Simulation summary

Measurements on unstrained BaNiO3 (P63/mmc) find a volume of 13.20 Å³/atom (diffraction). 2H-BaNiO3 [P63/mmc] (-1.5% biaxial strain in the (10-10) plane) was studied in DFT-PBEsol, where its cell volume per atom equals 13 Å³ per atom.
Co1 Fe7 [#166] was studied in AM05 (remark: doubtful: it includes the strain energy of another functional's geometry), where its formation enthalpy equals 0.0 eV/atom.
C3 V2 W1 [#8] was studied in DFT-r2SCAN, where its mass per unit volume equals 9.230 g/cm³, its average nearest-neighbor distance equals 2.106 angstrom, its unit-cell edge length a equals 7.380 angstrom, its unit-cell parameter b equals 2.870 angstrom, its c equals 5.631 angstrom and its β angle of the conventional unit cell equals 103.9 °.
Within DFT-PBEsol, Cs1 In1 Te2 [#5] is found to have a B0 of 10 GPa.
Within DFT-HSE06, Al1 Ga2 N1 P2 [#44] (8 GPa) is found to have a calculated energy gap of 1.3 eV.
RbKCaSnO4 [P2/m] (-3% biaxial strain in the (001) plane) was studied in DFT-r2SCAN (remark: without LO-TO splitting), where its highest optical phonon frequency at Γ equals 553 cm^-1.
barium nitride hydride [#164] was studied in r²SCAN+D3(BJ), where its formation enthalpy equals -0.8 eV/atom.
Within DFT-HSE06, Ba1 Cu2 Rh1 [#160] (remark: doubtful: it includes the strain energy of another functional's geometry) is found to have a formation enthalpy of -0.1 eV/atom.